Computed values

Q: What does hybrid DFT (HSE06) give for the Ta-V-Mo-Ga compound TaVMoGa4 in I-4m2, no. 119?
A: The mean atomic volume is 15 Å3/atom.

Q: What does hybrid DFT (HSE06) give for a sheet of GeSeTe (+1% biaxial strain in its plane)?
A: The theoretical energy gap is 0.0 eV.

Q: What does DFT (r2SCAN) give for the lithium cadmium telluride Li2CdTe2 in P21/m, no. 11?
A: The average distance from the Li site to the atoms in its nearest-neighbour shell is 2.952 Å.

Q: What does PBEsol+SOC give for lithium hexafluoroplumbate (Li2PbF6) in P-31m, no. 162 (remark: doubtful)?
A: The harmonic average of the effective mass of holes over crystal directions is 5.995 m_e.

Q: What does DFT (PBEsol) give for the Sc-Hf-Tl compound ScHf4Tl5 in P4/mmm, no. 123 (same cell size and shape as ScTi4Tl5)?
A: The theoretical energy gap is 0.0 eV.

Task: estimate the DFT (LDA) result for calcium metaniobate (CaNb2O6) in C2/m, no. 12.
Answer: conduction-band effective mass 1.13 m_e

Task: estimate the DFT (PBEsol) result for the calcium manganese oxide Ca5Mn5O13 in P4/m, no. 83 (remark: not the ground state).
Answer: mean density of states in a window of roughly ±0.4 eV centred on EF 0.136 states/eV per atom, DOS spin polarization near EF 26.70 % and maximum atom-resolved spin moment 3.126 μ_B

Q: What does TM give for the indium zirconium iodide In2ZrI6 in P-31m, no. 162 (at 3 GPa)?
A: The theoretical energy gap is 0.3 eV.

Measurements on unstrained CH7N7O4 (Pc) find a volume of 9.59 Å³/atom (293 K, diffraction).
Task: estimate the r²SCAN+D3(BJ) result for CH7N7O4 in Pc, no. 7 (+3.6% (001) biaxial strain).
Answer: mean atomic volume 9 Å3/atom

Q: What does DFT (PBEsol) give for the cesium rubidium copper antimonide Cs4RbCuSb2 in R-3m, no. 166 (uniaxial [1-100] strain of -1%)?
A: The mean atomic volume is 42 Å3/atom.

Q: What does DFT (PBEsol) give for the tungsten selenide W3Se4 in P63/m, no. 176 (same cell size and shape as Nb3Se4)?
A: The K0 is 53 GPa.

Task: estimate the DFT (PBEsol) result for BeCdHgSe3 in P3m1 (-0.5% biaxial strain in the (0001) plane).
Answer: E_strained − E_unstrained 0.383 meV atom⁻¹ and mean in-plane stress σ∥ (positive = tensile) -0.418 GPa

Q: What does DFT (r2SCAN) give for the strontium iridium platinum oxide Sr2IrPtO6 in P-3m1, no. 164?
A: The mean density of states in a window of roughly ±0.2 eV centred on EF is 0.763 states/eV per atom.

Task: estimate the TASK result for HfSn2S5Se in Cm, no. 8 (at 1 GPa).
Answer: theoretical direct gap Eg,dir 1.899 eV

Task: estimate the PET-OMAD-S (machine-learned potential) result for V7Mo in P4/mmm.
Answer: mean atomic volume 13 Å3/atom

Q: What does DFT (LDA) give for the Fe-Ir compound Fe2Ir in C2/m, no. 12?
A: The net magnetic moment μ is 1.6 μB/atom.